Crystal, Space group, Method, Remark, Result, expt.
perovskite NaOsO₃, -, BLYP, -, V/N 11 Å^3/atom, -
Bi2WO6, Pca21, r2SCAN+rVV10, -, V/N 13 Å^3/atom, "volume 13.53 Å³/atom (296 K, diffraction)"
bismuthinite (bismuth trisulfide), "Pnma, orthorhombic", r2SCAN, -, energy required to separate the solid into free neutral atoms 3.11 eV atom⁻¹, cohesive energy 2.89 eV per atom (heats of formation)
monoclinic Na₆Si₃OS₈, "P2₁/c, monoclinic", optB86b-vdW, -, V/N 22 Å^3/atom, -
α′-digallium trisulfide, "Cc, monoclinic", r2SCAN+rVV10, the highest polar mode's, zone-center transverse-optic mode frequency ωTO 406 1/cm, "Ga2S3 (γ, F-43m): zone-centre TO phonon 9.45 THz, or 315 cm⁻¹ (298 K, infrared reflectivity)"
chalcopyrite AgGaS2, I-42d, r2SCANh, -, calculated direct band gap 2.26 eV, "band gap 2.64 eV (300 K, direct, absorption)"
cubic Laves phase ScAl₂, -, BLYP, -, formation energy from the elements -0.5 eV atom⁻¹, formation enthalpy -141.6 kJ/mol (reaction calorimetry)
CrF3, R-3c, r2SCAN+D3, D3 may have made this false; in its own antiferromagnetic order, net magnetization 0.0 μ_B/atom, -